{"formula": "Ba4Fe2PtO10", "sg": "Cmce, orthorhombic", "xc": "DFT-HSE06", "computed electronic band gap [eV]": 0.92}
{"formula": "Ag3Ti3S8", "sg": "R-3m, rhombohedral", "xc": "DFT-r2SCAN", "computed electronic band gap [eV]": 0.00}
{"formula": "Tl2Ba4Cu2HgO10", "sg": "I4/mmm", "xc": "DFT-HSE06", "computed electronic band gap [eV]": 0.89}
{"formula": "Na2LiCeBr6", "sg": "P21/c", "xc": "DFT-HSE06", "computed electronic band gap [eV]": 4.82}
{"formula": "Na4CoTeO6", "sg": "P2/c", "xc": "DFT-HSE06", "computed electronic band gap [eV]": 3.37}
{"formula": "Bi2Ti4O11 (bismuth tetratitanate)", "sg": "C2/c, monoclinic", "xc": "DFT-HSE06", "computed electronic band gap [eV]": 3.60, "experiment": "optical gap 3.24 eV (monoclinic, powder, UV-Vis diffuse reflectance)"}
{"formula": "Ni4AmO8", "sg": "C2/m", "xc": "DFT-HSE06", "computed electronic band gap [eV]": 1.57}
{"formula": "Cs2ZnGe2O6", "sg": "C2221", "xc": "DFT-HSE06", "computed electronic band gap [eV]": 4.91}
{"formula": "Rb3Sm2TmTe6", "sg": "C2/m", "xc": "DFT-HSE06", "remark": "4f levels left out", "computed electronic band gap [eV]": 1.92}
{"formula": "HfSnO4", "sg": "I41/a", "xc": "DFT-HSE06", "computed electronic band gap [eV]": 4.87}
{"formula": "KOH (potassium hydroxide)", "sg": "Cmc21, orthorhombic", "xc": "DFT-HSE06", "computed electronic band gap [eV]": 5.60}
{"formula": "Zr3NiIr2Al3", "sg": "P-62m, hexagonal", "xc": "DFT-r2SCAN", "computed electronic band gap [eV]": 0.00}
{"formula": "CuICl2", "sg": "P-1, triclinic", "xc": "DFT-HSE06", "computed electronic band gap [eV]": 0.00}
{"formula": "TbErAg2Se4", "sg": "Cmm2, orthorhombic", "xc": "DFT-HSE06", "remark": "4f levels left out", "computed electronic band gap [eV]": 1.82}
{"formula": "MnSnS3", "sg": "Pnma, orthorhombic", "xc": "DFT-HSE06", "computed electronic band gap [eV]": 0.00}
{"formula": "C14H12N2O5", "sg": "P-1, triclinic", "xc": "r²SCAN+rVV10", "computed electronic band gap [eV]": 2.43}
{"formula": "Na2CrSbTe4", "sg": "P2/m, monoclinic", "xc": "DFT-HSE06", "computed electronic band gap [eV]": 0.28}
{"formula": "Ba2CdZnAs2F2", "sg": "P-4m2, tetragonal", "xc": "DFT-HSE06", "computed electronic band gap [eV]": 1.28}
{"formula": "Zn2GeSiN4", "sg": "I-4, tetragonal", "xc": "GW (G₀W₀@r²SCAN)", "computed electronic band gap [eV]": 4.28}
{"formula": "cubic perovskite cesium europium chloride", "xc": "DFT-HSE06", "computed electronic band gap [eV]": 2.93, "experiment": "CsEuCl3 (P4/mbm): optical gap 2.91 eV (powder, diffuse reflectance)"}
{"formula": "RbBi(SCN)4", "sg": "P21212, orthorhombic", "xc": "DFT-HSE06", "computed electronic band gap [eV]": 3.60}
{"formula": "PbZr3O7", "sg": "P21/m, monoclinic", "xc": "DFT-HSE06", "computed electronic band gap [eV]": 4.25}
{"formula": "GdAg2FeO4", "sg": "P-3m1", "xc": "DFT-HSE06", "computed electronic band gap [eV]": 2.39}
{"formula": "Ba2Ru3O8", "sg": "C2/m, monoclinic", "xc": "DFT-HSE06", "computed electronic band gap [eV]": 1.93}